Computed values

beta-Ge3N4 (P63/m), (0001) surface, 7.8 Å film by HSE06@PBE → calculated E_gap 1.85 eV
CdMg₃O₄ (#8), (010) slab, 5.1 Å thick film by MACE-MPA-0+D3(BJ) (machine-learned potential) → surface energy σ 1.43 J m-2
Hg2Zn3S4Se (Imm2), (010) surface, 5.9 Å film by PET-OMAD-S (machine-learned potential) → surface energy σ 0.39 J m-2
Janus PtSSe (#156), atomically thin sheet, layer count 1 by PBE+D3(BJ) (remark: doubtful) → electron affinity (EA) 4.82 eV
BaCCd₂Se (#156), point defect v_Cd[0] (3-fold site), biaxial ε_∥ = -1%, (0001) plane in the ordered lattice's basis, cell size 30 atoms by DFT (PBE) (remark: doubtful: the moment doesn't fit the electron count, so bands are partly filled on this k-mesh) → net spin magnetization integrated over the cell 1.556 Bohr magnetons, maximum spin magnetic moment on a single atom 0.213 Bohr magnetons
AgAlCu, (100) thin film, ≈8-Å-thick layer by DFT (PBE) → lattice parameter a 3.156 Å, b lattice parameter 8.908 Å, average nearest-neighbor distance ⟨d_NN⟩ 2.582 Å, thickness excluding van der Waals radii 6.422 Å
Ge3SiO8 (C2/m), Bi substituting for Ge (site 1 of 2), 1 in 9 by rev-vdW-DF2 (remark: doubtful) → net spin magnetization integrated over the cell 0.925 Bohr magnetons
Co₂FePt₃ (#12), (010) slab, 7.6 Å thick film by DFT (PBE) → WF 4.97 eV
SnSb2Te4, neutral Sb-on-Sn antisite in a sheet, 28-atom cell by DFT (PBE) → WF 4.13 eV
AlILiP (#160), (112̄0) slab, 6.3 Å thick film by r2SCAN meta-GGA (remark: doubtful: the cells may differ in a second way, such as a distortion that only some of them made, so their differences needn't come from the stated change) → VBM depth below vacuum 5.03 eV
V6PtSi (Pm-3) by DFT (PBE) → lattice parameter a 4.760 Å
L11 CuPt (#166) by DFT (PBE) → lattice parameter a 2.733 Å, lattice constant c 12.94 Å, crystal density 15.38 g cm⁻³, average nearest-neighbor distance ⟨d_NN⟩ 2.673 Å, smallest interatomic separation 2.673 Å; vs experimental value: a = 2.7, c = 12.9 Å (L1_1 (rhombohedral, ordered)); CuPt (rhombohedral mineral, R-3m): density = 15.63 g/cm³ (calculated from X-ray cell)
C₂MoSi (#186), point defect Cᵢ[0], 32-atom cell, μ_i = μ_i(pure element) by DFT-LDA → E_f 2.44 eV
wurtzite CdSe (P63mc), neutral Se vacancy, 36-atom cell by r2SCAN meta-GGA → calculated maximum gap around the Fermi energy 1.648 eV, calculated gap between the highest occupied and lowest unoccupied levels 1.648 eV; vs experimental value: undoped CdSe (α, P63mc): band gap = 1.74 eV (298 K)
HfMoN₂ (#187), (112̄0) slab, 5.4 Å thick film by DFT (PBEsol) → average nearest-neighbor distance ⟨d_NN⟩ 2.089 Å, slab thickness between the outermost nuclei 4.333 Å, smallest interatomic separation 2.003 Å
GePdPtSi (#31), (100) slab, 7.2 Å thick film by r2SCAN meta-GGA (remark: doubtful: it includes the strain energy of another functional's geometry) → surface energy σ 1.35 J m-2
Al₄CN₃Ti₈ (#164), point defect Ga_Al (site 1 of 2), 8.33% Ga substitution by r2SCAN meta-GGA → lattice parameter a 3.002 Å, lattice constant c 27.20 Å, ⟨d_NN⟩ (dopant site, 12-fold coordination) 2.915 Å, lattice volume change on a per-atom basis -0.120 %
LaSO (Cmce), (110) surface, 5.4 Å film by BLYP+D3(BJ) → electron affinity (EA) 1.26 eV
OsPTi (#157), point defect v_Os[0], 27-atom cell, μ_i = μ_i(pure element) by SCAN (remark: doubtful: it includes the strain energy of another functional's geometry) → E_f 0.59 eV
rubidium auride (#221), point defect Ba_Rb, 3.7% Ba substitution by r2SCAN meta-GGA → lattice parameter a 4.094 Å, ⟨d_NN⟩ (dopant site, 8-fold coordination) 3.325 Å, lattice volume change on a per-atom basis -0.419 %
AgAl₂Ga₄Hf₄Zn (#2) by revTPSS → electronic DOS in a window of about ±0.4 eV centered on the Fermi energy 0.511 states/eV per atom
Ru (Fm-3m), V substituting for Ru, 1 in 27 by DFT-LDA → electronic DOS in a window of about ±0.4 eV centered on the Fermi energy 1.082 states/eV per atom
lithium phosphide (#191) by DFT (PBEsol) → V/N 19.4 Å^3/atom; vs experimental value: Li3P (P63/mmc): volume = 14.63 Å³/atom (167 K, diffraction)
AlBi₂In (#38), (010) slab, 6.0 Å thick film by PBE+D3(BJ) → WF 4.14 eV